TiO₂ in No. 137, at the lattice parameters of ZrO₂
functional: hybrid DFT (HSE06)
theoretical VBM–CBM gap: 3.06 eV
measured: unstrained TiO2 (phase not stated): band gap 3.0 eV (bulk)

Ti2MoN3 in I4/mmm
functional: DFT-PBEsol
mean atomic volume: 9.5 Å3/atom

rock-salt SnSb in Fm-3m
functional: DFT-PBEsol
DOS within ~0.2 eV of EF: 0.448 states/eV per atom
average vF: 13.39 10⁵ m/s

Ga₂In₄P₃As₃ in No. 8, -2% [001] uniaxial strain
functional: DFT-PBEsol
remark: doubtful: the gap is so narrow that the bands may be inverted
mh* (harmonic average over directions): 0.061 m0

Ca₄SbBiO in No. 107
functional: DFT (LDA)
formation energy per atom: -1.75 eV per atom

LuAl2GaO6 in R3
functional: MACE-MPA-0 (machine-learned potential)
VRH shear modulus G: 89.56 GPa
VRH Young's modulus: 232.4 GPa
second-order elastic constant C11: 347.2 GPa
second-order elastic constant C12: 164.3 GPa
second-order elastic constant C13: 107.7 GPa
second-order elastic constant C33: 289.7 GPa

ordered Ge₁.₅Si₁.₅N₄ in No. 5, +0.8% biaxial strain parallel to (001)
functional: DFT-PBEsol
energy relative to the unstrained structure: 1.933 meV atom⁻¹
average in-plane stress (σxx + σyy)/2 (tensile > 0): 3.753 GPa

fcc Rh
functional: PET-OMAD-S (machine-learned potential)
mean atomic volume: 13.5 Å3/atom
measured: volume 13.75 Å³/atom (diffraction)

SiO2 in Fddd
functional: DFT-PBEsol
mh* (harmonic average over directions): 2.362 m0

B₆N₅As in No. 189
functional: GFN1-xTB (tight binding)
mean atomic volume: 9.8 Å3/atom

ordered Ba₀.₅Sr₀.₅TiO₃ in No. 6, -1.2% biaxial strain parallel to (001)
functional: rigid-ion Morse (force field)
remark: doubtful
energy relative to the unstrained structure: 2.662 meV atom⁻¹
average in-plane stress (σxx + σyy)/2 (tensile > 0): -2.944 GPa

TaNbBi2O10 in Pm, on the lattice of TaNbV2O10
functional: hybrid DFT (HSE06)
theoretical VBM–CBM gap: 2.01 eV

HfTiO4 in P-4m2
functional: DFT (r2SCAN)
mean atomic volume: 10.4 Å3/atom

Ga₄EuCsH₄ in No. 10
functional: DFT-PBEsol
magnetic moment per atom: 0.67 μB/atom

Co₃Pd in No. 65
functional: DFT-PBE
remark: doubtful: the average over energy may be far from the value at the Fermi level itself, and can even change the other way
DOS within ~0.2 eV of EF: 1.240 states/eV per atom

L10 GaTi, +2.4% biaxial strain parallel to (001)
functional: PET-MAD-S 1.6 (machine-learned potential)
mean atomic volume: 15.9 Å3/atom

GaLiAsCl in No. 24
functional: DFT-PBE
minimum optical phonon frequency ω_min at the Γ point (imaginary modes negative): 48.84 cm-1

Hg₂Mg₅SeTe₆ in No. 44
functional: PET-MAD-S 1.6+D3(BJ) (machine-learned potential)
remark: without LO-TO splitting
ω_max(Γ): 294 cm-1

KO₃Br in No. 160, biaxially strained by -3% in the (0001) plane, cell otherwise fixed
functional: PBEsol+D3
remark: doubtful: it relaxed to a cell whose proportions differ from the given one's by over 8%
theoretical VBM–CBM gap: 2.58 eV

BiLiTe₂ in No. 166
functional: DFT-PBE
remark: without LO-TO splitting
ω_max(Γ): 182 cm-1

ordered SnCdSe₀.₅Te₁.₅ in No. 25, uniaxially strained by +2.4% along [001], zero transverse strain
functional: rev-vdW-DF2
DOS within ~0.2 eV of EF: 0.221 states/eV per atom
energy relative to the unstrained structure: 3.430 meV atom⁻¹
applied uniaxial stress (σ > 0 for tension): 1.586 GPa

ZrSrBaGeO₆ in No. 216
functional: DFT-PBEsol
theoretical smallest direct gap: 4.146 eV

AgRbI₂ in No. 164
functional: DFT (r2SCAN)
theoretical VBM–CBM gap: 2.85 eV

Ni₃Pd₃GeSi₂ in No. 174, 16 GPa
functional: SevenNet-l3i5 (machine-learned potential)
mean atomic volume: 12.2 Å3/atom

ZnPdMg₂ in No. 123, uniaxially strained by -3% along [110], zero transverse strain
functional: DFT-PBE
remark: without LO-TO splitting
ω_max(Γ): 321 cm-1

Ta7Co6 in R-3m
functional: DFT-PBEsol
DOS within ~0.4 eV of EF: 1.021 states/eV per atom

MoNb₂HfN₄ in No. 10
functional: r2SCAN+rVV10
DOS within ~0.2 eV of EF: 0.247 states/eV per atom

NdFeC2 in P41
functional: DFT-PBE
unit-cell parameter a: 3.805 Å
c: 14.54 Å

Li2Zn2GaSb in Pm
functional: SevenNet-l3i5 (machine-learned potential)
mean atomic volume: 18.6 Å3/atom

VNb₃Ta₂N₆ in No. 156
functional: PET-MAD-S 1.6 (machine-learned potential)
bulk modulus B0: 291 GPa

rock-salt HfC in No. 225, -1% biaxial strain parallel to (001)
functional: DFT-PBEsol
density: 13.17 g cm⁻³
mean nearest-neighbour distance: 2.279 Å
shortest C–neighbor distance in the first coordination shell: 2.279 Å
longest C–neighbour distance in the first coordination sphere: 2.312 Å
out-of-plane strain normal to (001): 0.412 %
measured: unstrained HfC (cubic, Fm-3m): density 12.76 g/cm³ (theoretical (fully dense))

Sn₂MoS₆ in No. 148, -0.5% [0001] uniaxial strain
functional: rev-vdW-DF2
unit-cell parameter a: 6.401 Å
c: 16.43 Å
density: 4.492 g cm⁻³
mean nearest-neighbour distance: 2.467 Å
shortest Sn–neighbor distance in the first coordination shell: 2.624 Å
longest Sn–neighbour distance in the first coordination sphere: 2.624 Å